When Hf2SiN4 (Pm) (lattice parameters set to Ge2SiN4 values) is calculated with LDA, the computed smallest direct gap is 0.729 eV. In experiments on Ga0.5In0.5As (alloy, F-43m), the band gap is 0.81 eV. When CuPt-ordered InGaAs2 (R3m) is calculated with PBEsol0, the computed smallest direct gap is 0.685 eV. We ran PET-OMat-S (machine-learned potential) on PbLaTi2O6 (R32) and found that its lowest optical phonon at the zone centre (negative if imaginary) is 40.46 cm⁻¹. We ran HSE06@PBE on MgSn3O4 (magnesium tin oxide) (P4mm) and found that its computed band gap is 1.9 eV. When 3R-MoS2 (R3m) is calculated with PBE0, the computed band gap is 2.0 eV. We ran MACE-MPA-0 (machine-learned potential) on ordered Mg0.5Zn0.5O (P3m1) (+0.8% biaxial strain parallel to (0001)) and found that its volume is 12 Å³/atom. Measurements on Li3Bi (Fm-3m) find a formation enthalpy of -230 kJ/mol, or -0.6 eV/atom (298 K, thermochemical tables). We ran PBEsol on Li3Bi (P63/mmc) and found that its formation energy is -0.5 eV/atom. We ran GLLB-SC on YScGaN3 (yttrium scandium gallium nitride) (P3m1) ([11-20] axis strained uniaxially by +1%) and found that its computed band gap is 2.3 eV. We ran SevenNet-0+D3(BJ) (machine-learned potential) on CuInGeSe4 (I-4) (+1% biaxial strain in the (001) plane) and found that its energy relative to the unstrained cell is 0.471 meV/atom and its mean in-plane stress, positive in tension is 0.300 GPa. We ran PBE on Ni7Hg5B3 (nickel mercury boride) (Pmma) and found that its lattice constant a is 10.58 Å, its lattice constant b is 2.885 Å and its lattice constant c is 13.10 Å. When Nowotny–Juza lithium zinc arsenide is calculated with LDA, the Poisson's ratio (Hill average) is 0.211, the longitudinal speed of sound in a polycrystal is 5.096 km/s, the transverse speed of sound in a polycrystal is 3.085 km/s and the elastic Debye temperature is 400.0 K. In experiments on GaN (P63mc), the band gap is 3.5 eV (wurtzite, 300 K). When wurtzite gallium nitride (P63mc) is calculated with PBE+SOC, the computed band gap is 2.1 eV. When KSn2Cl5 (potassium tin chloride) (I4/mcm) (pressure: 1 GPa) is calculated with LDA, the volume is 24 Å³/atom. When La2FeScO6 (lanthanum iron scandium oxide) (R-3) is calculated with CHGNet 0.3.0 (machine-learned potential) (remark: not the ground state; without LO-TO splitting), the highest zone-center phonon frequency is 707 cm-1. As measured, unstrained RbBr (Fm-3m) has an optical gap of 6.6 eV (lowest absorption peak). When rock-salt RbBr (Fm-3m) (-1% uniaxial strain along [001]) is calculated with GW (G0W0 from PBE), the computed band gap is 6.8 eV. We ran r²SCAN on GeC5Si2 (Cm) (+2% uniaxial strain along [100], other dimensions held) and found that its energy relative to the unstrained cell is 7.031 meV/atom and its uniaxial stress, positive in tension is 11.81 GPa. When Cd2ZnTe3 (cadmium zinc telluride) (Imm2) (-3% biaxial strain parallel to (010)) is calculated with LDA (remark: without LO-TO splitting), the highest zone-center phonon frequency is 193 cm-1. We ran PET-OMAD-S (machine-learned potential) on zinc-blende indium arsenide (F-43m) ([001] axis strained uniaxially by +2%) and found that its energy relative to the unstrained cell is 1.665 meV/atom and its uniaxial stress, positive in tension is 0.939 GPa. When Sr2ZrSnO6 (strontium zirconium tin oxide) (Fm-3m) is calculated with HSEsol, the computed band gap is 5.7 eV. Experiment gives SiC (F-43m) a volume of 10.35 Å³/atom (diffraction). We ran r²SCAN on 3C-silicon carbide (F-43m) and found that its volume is 10 Å³/atom. We ran AM05 on Cr3Si-type Nb3Sb (-3.6% biaxial strain parallel to (001)) (remark: doubtful) and found that its density of states within about 0.2 eV of the Fermi level is 0.451 states/eV per atom. We ran PBE0 on ordered Cd0.5Zn0.5S (P-4m2) and found that its computed smallest direct gap is 3.337 eV. When ZrRuNiSi2 (zirconium ruthenium nickel silicide) (I-4m2) is calculated with PBE, the resistivity times mean free path, ρλ (along c) is 8.943 10⁻¹⁶ Ω m². We ran MACE-MPA-0+D3(BJ) (machine-learned potential) on Ga4TeSeS2 (P3m1) and found that its bulk modulus is 33 GPa.